First-principles data

[PET-MAD-S 1.6 (machine-learned potential)] NbWC [P3m1, no. 156] (remark: without LO-TO splitting): maximum zone-center phonon frequency (no LO-TO splitting) = 623 cm-1
[DFT-r2SCAN] Sr2HfAlO6 [Fm-3m, no. 225] (remark: without LO-TO splitting): maximum zone-center phonon frequency (no LO-TO splitting) = 813 cm-1
[Stillinger-Weber (force field)] HgZn3Se2Te2 [R3m, no. 160], under uniaxial strain of +2% in the [1-100] direction, other dimensions fixed (remark: without LO-TO splitting): maximum zone-center phonon frequency (no LO-TO splitting) = 305 cm-1
[PET-OMAD-S (machine-learned potential)] Sr2Ca2Cd2P2BiSb [Cm, no. 8] (remark: without LO-TO splitting): maximum zone-center phonon frequency (no LO-TO splitting) = 261 cm-1
[DFT (LDA)] SrCa2Si [P4/mmm, no. 123] (remark: without LO-TO splitting): maximum zone-center phonon frequency (no LO-TO splitting) = 227 cm-1
[DFT-PBEsol] anatase titanium dioxide [I41/amd, no. 141], ε_biax = -0.8% in the (001) plane (remark: without LO-TO splitting): maximum zone-center phonon frequency (no LO-TO splitting) = 641 cm-1; vs measured: unstrained TiO2 (anatase, I41/amd): highest zone-centre phonon = 639 cm⁻¹ (powder, Raman)
[DFT-r2SCAN] Ca2NBr [R-3m] (remark: without LO-TO splitting): maximum zone-center phonon frequency (no LO-TO splitting) = 417 cm-1
[DFT-PBEsol] ScLiSTe [R-3m, no. 166] (remark: without LO-TO splitting): maximum zone-center phonon frequency (no LO-TO splitting) = 335 cm-1
[GFN1-xTB (tight binding)] InGaAlAs3 [Cm] (remark: without LO-TO splitting): maximum zone-center phonon frequency (no LO-TO splitting) = 359 cm-1
[DFT-PBEsol] Y3GaAl2N6 [P3m1, no. 156] (remark: without LO-TO splitting): maximum zone-center phonon frequency (no LO-TO splitting) = 780 cm-1
[DFT-r2SCAN] In4NPAs2 [I-4, no. 82] (remark: without LO-TO splitting): maximum zone-center phonon frequency (no LO-TO splitting) = 478 cm-1
[DFT-PBEsol] Ba2ScSbO6 [Fm-3m] (remark: without LO-TO splitting): maximum zone-center phonon frequency (no LO-TO splitting) = 740 cm-1
[rev-vdW-DF2] HfSn2Te6 [P-3m1, no. 164] (remark: without LO-TO splitting): maximum zone-center phonon frequency (no LO-TO splitting) = 172 cm-1
[DFT-HSE06] YCuGa5 [P4/mmm, no. 123] (remark: without LO-TO splitting): maximum zone-center phonon frequency (no LO-TO splitting) = 220 cm-1
[DFT-r2SCAN] HfTiVN3 [P3m1], -0.8% biaxial strain in the (0001) plane (remark: without LO-TO splitting): maximum zone-center phonon frequency (no LO-TO splitting) = 584 cm-1
[PET-OMat-S (machine-learned potential)] Ti3Mn2Fe [P4/mmm, no. 123], ε_biax = +3% in the (001) plane (remark: without LO-TO splitting): maximum zone-center phonon frequency (no LO-TO splitting) = 311 cm-1
[DFT-r2SCAN] CdHgTe2 [P-4m2] (remark: without LO-TO splitting): maximum zone-center phonon frequency (no LO-TO splitting) = 142 cm-1
[rVV10] HfZrTiSe6 [P312], at 0.5 GPa (remark: without LO-TO splitting): maximum zone-center phonon frequency (no LO-TO splitting) = 242 cm-1
[SevenNet-l3i5 (machine-learned potential)] Rh2AgGa3 [P4/mmm, no. 123] (remark: doubtful: it relaxed to a cell whose proportions differ from the given one's by over 8%; without LO-TO splitting): maximum zone-center phonon frequency (no LO-TO splitting) = 197 cm-1
[DFT-r2SCAN] calcium hexafluoroplumbate (CaPbF6) [Fm-3m, no. 225], 6 GPa (remark: without LO-TO splitting): maximum zone-center phonon frequency (no LO-TO splitting) = 654 cm-1
[vdW-DF-cx] MgY3C [Pm-3m] (remark: without LO-TO splitting): maximum zone-center phonon frequency (no LO-TO splitting) = 262 cm-1
[DFT-r2SCAN] In2Al5As4Bi3 [R3m, no. 160] (remark: without LO-TO splitting): maximum zone-center phonon frequency (no LO-TO splitting) = 363 cm-1
[PET-OMAD-S (machine-learned potential)] ordered GaP0.2Sb0.8 [R3m, no. 160] (remark: without LO-TO splitting): maximum zone-center phonon frequency (no LO-TO splitting) = 335 cm-1
[DFT (LDA)] Pb2CdSe2Te [P-3m1, no. 164] (remark: without LO-TO splitting): maximum zone-center phonon frequency (no LO-TO splitting) = 148 cm-1